crystal & symmetry & system & measured & functional & remark & calculated lowest direct bandgap [eV] \\
\hline
MgS(10-10) surface & #186 & film thickness 7.0 Å & - & HSE06@PBE & - & 3.860 \\
Li3LaBi2 & - & slab model of the (10-10) surface, approx. thickness 12 Å, Cu instead of the outermost Li & - & hybrid DFT (HSE06) & doubtful: the step to a band edge, which was taken from another method's bands, may not hold here & 0.452 \\
Ga3AlN3P(010) surface & #8 & film thickness 6.7 Å & - & r2SCAN+rVV10 & - & 2.003 \\
SnPtS4 & #10 & two-dimensional crystal, 1L nanosheet & - & PBE0@PBE & - & 3.234 \\
CdHgSe2 & #156 & - & - & DFT (r2SCAN) & doubtful: the gap is so narrow that the bands may be crossed or inverted & 0.039 \\
sphalerite (ZnS) & - & - & band gap = 3.6 eV (sphalerite, at Γ) & DFT (LDA) & - & 2.033 \\
CuPt-ordered Ga2PAs(11-20) surface & - & film thickness 8.0 Å & GaP0.5As0.5 (alloy, F-43m): smallest direct gap = 2.04 eV (polycrystal, 1e+17 carriers per cm³, 300 K, electroreflectance) & GLLB-SC & - & 2.481 \\
TlI & Fm-3m & - & TlI (Cmcm): band gap = 2.8 eV & hybrid DFT (HSE06) & - & 2.873 \\
zinc-blende GaAs(110) surface & - & film thickness 10.0 Å & bulk GaAs (zincblende, F-43m): band gap = 1.43 eV & HSE06@PBE & - & 1.677 \\
HgZnS2 & R3m & (11-20) surface, 4.0 Å film & - & HSE06@PBE & - & 2.869 \\
NaBiSSe & Pmn21 & (100) surface, 8.4 Å film & - & DFT-PBE & - & 0.629 \\
CdS & - & slab model of the (11-20) surface, approx. thickness 8 Å, Te instead of the outermost S & - & DFT-PBE & - & 2.017 \\
SnSO4 & #62 & two-dimensional crystal, 1L nanosheet & - & r2SCAN+rVV10 & - & 4.821 \\
antifluorite Li2Te & Fm-3m & (111) surface, 14.9 Å film & - & SCAN & - & 3.668 \\
Zn2SO(110) surface & #123 & film thickness 4.7 Å & - & DFT-PBE & - & 1.994 \\
Ga2AlSbAs2 & I-4m2 & - & - & HSE06@PBE & - & 0.964 \\
CaCl2 & R-3m & - & CaCl2 (Pnnm): band gap = 10.5 eV (single crystal, XPS and quantum yield) & DFT (LDA) & - & 5.140 \\
Cd2MgSe3(100) surface & #119 & film thickness 10.7 Å & - & PBE+D3(BJ) & - & 1.649 \\
HPbOBr & Pnma & - & - & LAK & - & 3.854 \\
CdZnS2 & #160 & - & - & HSE06@PBE & - & 2.235 \\
InGaAl2N4 & Cm & (010) surface, 8.1 Å film & - & DFT (r2SCAN) & - & 1.893 \\
zinc-blende GaP(110) surface & #216 & film thickness 11.7 Å & bulk GaP (zincblende, F-43m): smallest direct gap = 2.78 eV (300 K) & revPBE & - & 1.853 \\
WMoS2Se2 & #8 & two-dimensional crystal, 2 monolayers & WMoS2Se2 (alloy, P63/mmc): optical gap = 1.74 eV (nanostructure, UV-Vis absorbance) & GLLB-SC & - & 2.141 \\
LaYO3 & P21/m & - & - & WC & - & 4.086 \\